Simulation summary

## mercuric phosphide (space group Pn-3m)
LDA results
computed VBM–CBM gap: 0.00 eV

## Cl<sub>6</sub>CrV, atomically thin sheet
revPBE results
computed VBM–CBM gap: 0.00 eV

## HgSe<sub>4</sub>Zn<sub>3</sub> (space group Cm)
HSE06@PBE results
computed VBM–CBM gap: 1.48 eV

## rutile hafnium(IV) oxide (space group P4<sub>2</sub>/mnm)
revPBE results
computed VBM–CBM gap: 3.88 eV
expt.: HfO2 (phase not stated): band gap 5.6 eV

## Bi<sub>2</sub>Sb<sub>2</sub>Se<sub>3</sub>Te<sub>3</sub>, atomically thin sheet, biaxial in-plane strain ε = +1.6%
HSE06@PBE results
computed VBM–CBM gap: 0.74 eV

## GaInN<sub>2</sub> (space group P3m1), +1% strain applied along the [0001] axis
GGA-PBEsol results
computed VBM–CBM gap: 0.15 eV
expt.: In0.5Ga0.5N (alloy, wurtzite, P63mc): band gap 1.75 eV (film, 295 K, optical absorption)

## delta3-molybdenum mononitride
revTPSS results
computed VBM–CBM gap: 0.00 eV
expt.: band gap 0 eV (a metal, no gap)

## Se<sub>4</sub>Tl<sub>3</sub>V (space group I-43m)
WC results
computed VBM–CBM gap: 1.52 eV